| Crystal | Symmetry | Case | Functional | Remark | Result | experimental value |
|---|---|---|---|---|---|---|
| Hf4TiC2N3 | R3m | +1.5% uniaxial strain along [0001] | PW91 | - | density of states N(E) averaged over approximately E_F ± 0.2 eV 0.263 states/eV per atom | - |
| AlTaO4 | Pbcn | +0.8% biaxial strain in the (010) plane | MACE-MPA-0 (machine-learned potential) | without LO-TO splitting | highest optical phonon frequency at Γ 801 cm-1 | - |
| HfSnO4 (hafnium tin oxide) | Cmmm, No. 65 | ε_biax = -2.25% in the (001) plane | HSE06@PBE | - | calculated smallest valence-to-conduction band gap at the same k-point 4.373 eV | - |
| BiMnTe3 (bismuth manganese telluride) | C2/m, No. 12 | - | r²SCAN+rVV10 | - | magnetization M 0.00 μB per atom | - |
| Mn2Ir2SnSi | Pmn21 | - | PET-OMat-S (machine-learned potential) | - | E_form -0.24 eV per atom | - |
| Sn3Ge5 (tin germanide) | P3m1, No. 156 | ε_[1-100] = +2%, uniaxial | PBE | - | strain energy 2.596 meV per atom; uniaxial stress (tension positive) 1.592 GPa | - |
| Fe2Co3Ag3 | P4mm | - | PBEsol | - | volume 13.2 Å3/atom | - |
| cubic cesium lead bromide | - | - | HSE06@PBE | - | calculated E_g 1.95 eV | - |
| β-TaNO | P21/c | +1.5% uniaxial strain along [100] | PET-MAD-S 1.6 (machine-learned potential) | - | volume 10.8 Å3/atom | unstrained TaNO (P21/c): volume 10.66 Å³/atom (diffraction) |
| SnZr5N8 (tin zirconium nitride) | R-3m, No. 166 | - | PBEsol | doubtful: it includes the strain energy of another functional's geometry | E_form -1.32 eV per atom | - |
| PbZnTe2 (lead zinc telluride) | P3m1, No. 156 | - | SevenNet-l3i5 (machine-learned potential) | - | elastic stiffness constant C11 42.07 GPa; elastic stiffness constant C12 20.14 GPa; elastic stiffness constant C13 19.25 GPa; elastic stiffness constant C33 54.08 GPa; elastic stiffness constant C44 -0.20 GPa | - |
| trigonal selenium | P3221, No. 154 | at a pressure of 1.5 GPa | PET-MAD-S 1.6+D3(BJ) (machine-learned potential) | - | volume 25.0 Å3/atom | Se (P3121) at ambient pressure: volume 27.26 Å³/atom (diffraction) |
| AgSbV2O6 | R3 | - | optB88-vdW | - | volume 12.9 Å3/atom | - |
| FeNiTe2 (iron nickel telluride) | P-3m1, No. 164 | - | SevenNet-0 (machine-learned potential) | - | volume 18.2 Å3/atom | - |
| α-tungsten disilicide | - | ε_[110] = -1.2%, uniaxial | PET-OMAD-S (machine-learned potential) | - | strain energy 2.587 meV per atom; uniaxial stress (tension positive) -5.213 GPa | - |
| Ag3Cl2Br | Immm, No. 71 | - | GFN1-xTB (tight binding) | - | lowest optical phonon frequency at Γ (imaginary shown as negative) 29.44 cm-1 | - |
| GaAlSb2 (gallium aluminum antimonide) | Cm, No. 8 | - | PET-MAD-S 1.6 (machine-learned potential) | - | volume 24.1 Å3/atom | - |
| GeSi2O6 | C222, No. 21 | - | PBE | - | E_form -2.35 eV per atom | - |
| MoSeTe | - | sheet, both in-plane lattice constants changed by +2.4% | LDA | - | strain energy 14.82 meV per atom; mean in-plane stress (σ_xx + σ_yy)/2 (negative in compression) 2.838 N/m | - |
| α-quartz silica | P3221, No. 154 | +2.4% strain along [0001], no Poisson relaxation | HSE06@PBE | - | calculated smallest valence-to-conduction band gap at the same k-point 7.895 eV | unstrained SiO2 (P42/mnm): optical gap 8.75 eV (single crystal, 290 K, optical absorption threshold) |
| K4CdAs2 (potassium cadmium arsenide) | R-3m, No. 166 | using the K4ZnAs2 cell parameters | PET-MAD-S 1.6 (machine-learned potential) | - | Voigt–Reuss–Hill shear modulus 5.47 GPa; aggregate Young's modulus Y (VRH) 15.05 GPa; elastic stiffness constant C11 33.72 GPa; elastic stiffness constant C12 13.71 GPa; elastic stiffness constant C13 11.16 GPa; elastic stiffness constant C33 41.85 GPa | - |
| YCuOS | Pmm2 | +0.8% biaxial strain in the (001) plane | MACE-MPA-0 (machine-learned potential) | - | volume 17.4 Å3/atom | - |
| MgZn7O8 (magnesium zinc oxide) | Cm, No. 8 | ε_[100] = +1%, uniaxial | rigid-ion Morse (force field) | - | strain energy 0.349 meV per atom; uniaxial stress (tension positive) 0.988 GPa | - |
| ZnTe | F-43m | -1.5% biaxial strain in the (001) plane | PBE | - | strain energy 3.261 meV per atom; avg. in-plane stress (+ = tension) -0.954 GPa | - |